First-principles data

Task: estimate the PBEsol result for phi-AgIn2.
Answer: resistivity at 300 K 10 μΩ cm

Q: What does r2SCAN give for Ca2ZnAl [Cmcm]?
A: The resistivity at 300 K is 34 μΩ cm.

Q: What does r2SCAN give for Ta4Mo [R-3m, no. 166]?
A: The resistivity at 300 K is 20 μΩ cm.

Task: estimate the r2SCAN result for Hf2CP [P63/mmc].
Answer: resistivity at 300 K 26 μΩ cm

Task: estimate the PBEsol result for RhZnCu4 [F-43m, no. 216] (fixed RhAuCu4 cell).
Answer: resistivity at 300 K 17 μΩ cm

Q: What does PBEsol give for SrGa3Si [I4mm, no. 107]?
A: The resistivity at 300 K is 17 μΩ cm.

Q: What does PBEsol give for W2RuPt [Cmmm, no. 65]?
A: The resistivity at 300 K is 10 μΩ cm.

Task: estimate the r2SCAN result for Ta2V2CN3 [Pm, no. 6].
Answer: resistivity at 300 K 37 μΩ cm

Task: estimate the PBEsol result for CaIrGa3 [I4mm, no. 107].
Answer: resistivity at 300 K 27 μΩ cm

Task: estimate the r2SCAN result for fluorite-type lutetium dihydride (+4.5% shear deformation between [001] and [110]).
Answer: resistivity at 300 K 14 μΩ cm
Experimentally, unstrained LuH2 (cubic fluorite, Fm-3m) has a resistivity of 9.3 μΩ cm (295 K, four-probe resistivity).

Q: What does PBEsol give for Ti6HfSiC4 [P-6m2] (on the lattice of Ti6AlSiC4)?
A: The resistivity at 300 K is 32 μΩ cm.

Task: estimate the r2SCAN result for HfVN2 [P-6] (on the lattice of NbVN2).
Answer: resistivity at 300 K 57 μΩ cm

Q: What does PBEsol give for La2PdCu [Amm2, no. 38]?
A: The resistivity at 300 K is 66 μΩ cm.

Q: What does PBEsol give for W2TaMo3 [Cmm2, no. 35] (fixed Ti2TaMo3 cell)?
A: The resistivity at 300 K is 6 μΩ cm.

Q: What does PBEsol give for YLaSi2 [Pmc21] (on the lattice of CaLaSi2)?
A: The resistivity at 300 K is 49 μΩ cm.

Q: What does PBEsol give for LaScSe2 [R-3m] (on the lattice of YScSe2)?
A: The resistivity at 300 K is 18 μΩ cm.

Q: What does PBEsol give for La2Rh3Au [R-3m, no. 166] (fixed La2Rh3Ni cell)?
A: The resistivity at 300 K is 34 μΩ cm.

Q: What does r2SCAN give for Cu5Sn [R32] (on the lattice of Cu5Ge)?
A: The resistivity at 300 K is 5 μΩ cm.
In experiments on unstrained Cu5Sn (phase not stated), the resistivity is 27.5 μΩ cm (298 K).

Task: estimate the PBEsol result for MgCu5 [P-62m, no. 189].
Answer: resistivity at 300 K 4 μΩ cm

Task: estimate the PBEsol result for SrMg2AuGa [I4mm, no. 107].
Answer: resistivity at 300 K 16 μΩ cm

Q: What does PBEsol give for LaYCu2Si2 [P-3m1, no. 164]?
A: The resistivity at 300 K is 36 μΩ cm.

Task: estimate the r2SCAN result for Ba3La [P-6m2] (on the lattice of Ba3Sr) (remark: doubtful).
Answer: resistivity at 300 K 238 μΩ cm

Q: What does r2SCAN give for rutile-type ruthenium dioxide (uniaxial [100] strain of +0.5%)?
A: The resistivity at 300 K is 32 μΩ cm.
In the lab, unstrained RuO2 (P42/mnm) shows a resistivity of 40 μΩ cm (298 K).

Task: estimate the PBEsol result for SrSnP [P4/nmm].
Answer: resistivity at 300 K 36 μΩ cm

Task: estimate the PBEsol result for Ir2InSn [P4/mmm, no. 123].
Answer: resistivity at 300 K 11 μΩ cm

Q: What does r2SCAN give for CuTaGe [I4/mmm, no. 139]?
A: The resistivity at 300 K is 28 μΩ cm.

Task: estimate the r2SCAN result for WMo2 [Cmme, no. 67] (fixed NbMo2 cell).
Answer: resistivity at 300 K 7 μΩ cm

Q: What does PBEsol give for Mo6CuAl [Pm-3, no. 200]?
A: The resistivity at 300 K is 57 μΩ cm.

Q: What does PBEsol give for ZnAl5 [P-1, no. 2] (remark: doubtful: the cells may differ in a second way, such as a distortion that only some of them made, so their differences needn't come from the stated change)?
A: The resistivity at 300 K is 4 μΩ cm.

Q: What does r2SCAN give for Zr6Si2Al [P-62m, no. 189]?
A: The resistivity at 300 K is 102 μΩ cm.

Q: What does PBEsol give for TiZr5C3 [R3, no. 146]?
A: The resistivity at 300 K is 42 μΩ cm.

Q: What does r2SCAN give for MoNb4N5 [P-6m2, no. 187]?
A: The resistivity at 300 K is 48 μΩ cm.